DFT results

1. orthorhombic ordered Mg0.75Zn0.25O in Pmmm, +1% equibiaxial strain in (100): LDA calculated energy band gap 3.14 eV
2. Pd3Ag2Pb in Cmmm: PBEsol (remark: without LO-TO splitting) highest optical phonon frequency at Γ 185 1/cm
3. orthorhombic ZrLuSi2 in Amm2: HSEsol Fermi-surface average of v_F 5.310 10⁵ m/s
4. chalcopyrite copper gallium sulfide, -1.2% equibiaxial strain in (110): HSE06 cell volume per atom 18.6 Å3/atom; vs experimental value: unstrained CuGaS2 (I-42d): volume = 18.75 Å³/atom (diffraction)